Simulation summary

According to rVV10, LuSBr [Pmmn, #59] has a calculated maximum gap around the Fermi energy of 2.654 eV and a calculated energy gap between occupied and unoccupied states of 2.654 eV. According to r2SCAN, MnN4H8Cl2 [C2/m, #12] has a calculated maximum gap around the Fermi energy of 2.942 eV and a calculated energy gap between occupied and unoccupied states of 2.942 eV. At the DD-RSH-CAM level, a substitutional Cd impurity at the Y site in perovskite YGaO3 (site fraction 1/8) shows a calculated maximum gap around the Fermi energy of 3.944 eV, a calculated energy gap between occupied and unoccupied states of 2.026 eV, a total spin magnetic moment of the cell of 1 Bohr magnetons and a largest atomic spin magnetic moment of 0.450 Bohr magnetons. According to PBEsol, Te substituting for I (next to 4 K and 2 Na) in K3Na2I5 [Immm] (1 in 15) has a calculated maximum gap around the Fermi energy of 2.358 eV and a calculated energy gap between occupied and unoccupied states of 0.388 eV. According to HSE06+D3(BJ), Cu substituting for Ni in O1-NiO2 [P-3m1] (1 in 9) (remark: doubtful) has a calculated maximum gap around the Fermi energy of 1.091 eV. At the GW (G0W0 from r2SCAN) level, a substitutional Sb impurity at the P site (next to 3 B) in Al2B3P4As [R3m, #160] (site fraction 1/16) shows a calculated maximum gap around the Fermi energy of 1.345 eV and a calculated energy gap between occupied and unoccupied states of 1.345 eV. According to MS0, RhSbSe [P213] has a calculated maximum gap around the Fermi energy of 0.901 eV and a calculated energy gap between occupied and unoccupied states of 0.901 eV. When SrZnO2 (Pnma) is measured, the band gap is 3.95 eV (nanostructure, optical absorption edge). At the r2SCAN level, SrZnO2 [Pna21, #33] shows a calculated maximum gap around the Fermi energy of 2.500 eV and a calculated energy gap between occupied and unoccupied states of 2.500 eV. In the lab, undoped Cu2CdSnS4 (I-42m) shows a band gap of 1.38 eV. At the HSE06 level, a substitutional Lu impurity at the Cd site in stannite Cu2CdSnS4 [I-42m, #121] (site fraction 1/4) (remark: doubtful) shows a calculated maximum gap around the Fermi energy of 0.905 eV. According to r2SCAN+D3(BJ)-ATM, a neutral Rb vacancy in RbBC4N4 [I41/a] (40-atom cell) has a calculated maximum gap around the Fermi energy of 6.410 eV and a calculated energy gap between occupied and unoccupied states of 0.000 eV. According to HSE06, neutral interstitial Cu in La2PoH4 [R-3m, #166] (49 atoms per supercell) has a calculated maximum gap around the Fermi energy of 1.781 eV and a calculated energy gap between occupied and unoccupied states of 0.000 eV. At the rSCAN level, a substitutional N impurity at the O site (1-fold site) in MoPO5 [P4/n, #85] (N doping level: 10%) shows a calculated maximum gap around the Fermi energy of 1.321 eV and a calculated energy gap between occupied and unoccupied states of 0.850 eV. According to mBEEF, Ag substituting for Ca in CaMnC2O6 [R-3] (1 in 4) has a calculated maximum gap around the Fermi energy of 2.842 eV and a calculated energy gap between occupied and unoccupied states of 0.000 eV. At the evGW@r2SCAN level, a substitutional Hf impurity at the W site in scheelite-type SrWO4 (Hf doping level: 25%) (remark: doubtful: the cells may differ in a second way, such as a distortion that only some of them made, so their differences needn't come from the stated change) shows a calculated maximum gap around the Fermi energy of 3.571 eV and a calculated energy gap between occupied and unoccupied states of 2.486 eV. At the HSE06 level, a substitutional O impurity at the N site (site 1 of 5) in Ga3Al3N5P [Cm, #8] (site fraction 1/15) shows a calculated maximum gap around the Fermi energy of 0.268 eV and a calculated energy gap between occupied and unoccupied states of 0.000 eV. In experiments on undoped HgS (P3221), the band gap is 2.0 eV. According to LDA, a substitutional Pb impurity at the Hg site in α-HgS (site fraction 1/12) has a calculated maximum gap around the Fermi energy of 0.960 eV and a calculated energy gap between occupied and unoccupied states of 0.960 eV. At the r2SCAN level, Nb2AsP [Pc] shows a calculated maximum gap around the Fermi energy of 0.248 eV. As measured, Sb2S3 (Pnma) has a band gap of 1.7 eV (orthorhombic stibnite, single crystal, optical absorption). At the B3PW91 level, stibnite (Sb2S3) shows a calculated maximum gap around the Fermi energy of 2.144 eV and a calculated energy gap between occupied and unoccupied states of 2.144 eV. At the GW (G0W0 from r2SCAN) level, a neutral P-on-N antisite in Al8NP7 [P-4m2] (64-atom cell) shows a calculated maximum gap around the Fermi energy of 1.916 eV and a calculated energy gap between occupied and unoccupied states of 1.916 eV. According to r2SCAN+SOC, a substitutional Hg impurity at the Cd site (site 3 of 3) in MgCd3Zn4O8 [Pm, #6] (site fraction 1/6) has a calculated maximum gap around the Fermi energy of 0.637 eV and a calculated energy gap between occupied and unoccupied states of 0.637 eV. At the HSE06 level, a substitutional La impurity at the Ba site in BaCuSi2P3 [P21/m, #11] (site fraction 1/6) shows a calculated maximum gap around the Fermi energy of 0.731 eV and a calculated energy gap between occupied and unoccupied states of 0.000 eV. According to HSE06, a substitutional Cl impurity at the Se site (site 1 of 2) in Mo2SSe2Te [P3m1, #156] (Cl doping level: 12.5%) has a calculated maximum gap around the Fermi energy of 0.464 eV and a calculated energy gap between occupied and unoccupied states of 0.000 eV. According to WC, a neutral missing S atom (site 2 of 2) in Cd6S5Se [P31m, #157] (36 atoms per supercell) has a calculated maximum gap around the Fermi energy of 1.548 eV and a calculated energy gap between occupied and unoccupied states of 1.548 eV. According to PBEsol, a neutral Bi-on-Sb antisite in a sheet of BiSbTe3 (20-atom cell) has a calculated maximum gap around the Fermi energy of 0.829 eV and a calculated energy gap between occupied and unoccupied states of 0.829 eV.